DFT results

NaSbO3 (space group Pm-3m) was studied in DFT-r2SCAN, where its volume equals 12 Å3/atom. When NaSbO3 (R-3) is measured, the volume is 12.92 Å³/atom (diffraction). Within r2SCAN+rVV10, triclinic silver zinc sulfide (Ag4ZnS3) (space group #1) is found to have a volume of 20 Å3/atom. Within DFT-r2SCAN, tetragonal lithium lutetium oxide (LiLuO2) (space group #141) is found to have a volume of 12 Å3/atom. Within DFT-r2SCAN, PdSnGe (space group C2/m) is found to have a volume of 21 Å3/atom.